Computed values

Formula  Space group  Case  Theory  Calculated band gap [eV]  expt.
rhombohedral perovskite LaGaO3  -  -  PBEsol  3.69  LaGaO3 (Pnma): band gap 4.4 eV
Al1 N3 Sc2  P-3m1, No. 164  -  PBE+rVV10L  0.36  -
moissanite-6H (SiC)  -  -  PBE0@PBE  3.56  band gap 3.02 eV (6-layer polytype, an indirect gap, less the exciton's binding energy, at 4.2 K, by photoluminescence)
GaAlBAs3  P3m1  -  GW (G0W0@PBE)  0.87  -
Bi1 S2 Tl1  R-3m, No. 166  -  r2SCAN  0.72  band gap 0.4 eV
LiBeP  P4/nmm  -  GW (G0W0@PBE)  2.00  -
layered LiCoO2  R-3m  +2.4% biaxial strain in the (0001) plane  LDA  0.81  -
cubic CdSe  F-43m, No. 216  +2.4% biaxial strain in the (001) plane  PBE+D3(BJ)  0.40  unstrained CdSe (sphalerite, F-43m): band gap 1.7 eV (300 K, direct)
rock-salt CaO  Fm-3m  at 5 GPa  PBE+D3(BJ)  3.61  CaO (rock-salt, Fm-3m) at ambient pressure: band gap 7.09 eV
rock-salt CaSe  Fm-3m  -2% biaxial strain in the (001) plane  PBE0  3.53  unstrained CaSe (NaCl type, Fm-3m): band gap 3.85 eV (single crystal, 2 K, indirect, X conduction band to Γ valence band)
B3 BeSe  -  -2.25% biaxial strain in the (001) plane, other dimensions held  PBEsol  2.26  unstrained BeSe (adamantine, F-43m): band gap 4.3 eV (300 K)
rock-salt MgSe  Fm-3m  +3% uniaxial strain along [110], other dimensions held  HSE06@PBE  2.44  unstrained MgSe (zinc blende, F-43m): band gap 4.05 eV (300 K)